Ag3Sb (Pmmn) | r2SCAN | atomic volume 19.5 A^3/atom; vs lab value: volume 19.03 Å³/atom (diffraction)
NdScTe3 (Cmcm) | r2SCAN | atomic volume 30.8 A^3/atom
Al2Au2V6C3 (P-3m1) | r2SCAN | atomic volume 12.5 A^3/atom
Rh7Mg4P6 (Im-3m) | r2SCAN | atomic volume 14.2 A^3/atom; vs lab value: volume 14.18 Å³/atom (diffraction)
Fe2PdS6 (P21/c) | r²SCAN+rVV10 | atomic volume 14.4 A^3/atom
Zr5AuN3 (P4/mmm) | r2SCAN | atomic volume 15.1 A^3/atom
CuCa2O2Cl (R-3m) | r2SCAN | atomic volume 18.0 A^3/atom
TlLiSO4 (P6_3) | r²SCAN+rVV10 | atomic volume 14.7 A^3/atom
Zn3Rb2O4 (C2/c) | r2SCAN | atomic volume 15.4 A^3/atom
ThRb4O4 (P-42_1c) | r2SCAN | atomic volume 23.8 A^3/atom
Ca2P2F13Cl (P-1) | r2SCAN | atomic volume 13.3 A^3/atom
BaSrTi2O6 (R3m) | r2SCAN | atomic volume 12.5 A^3/atom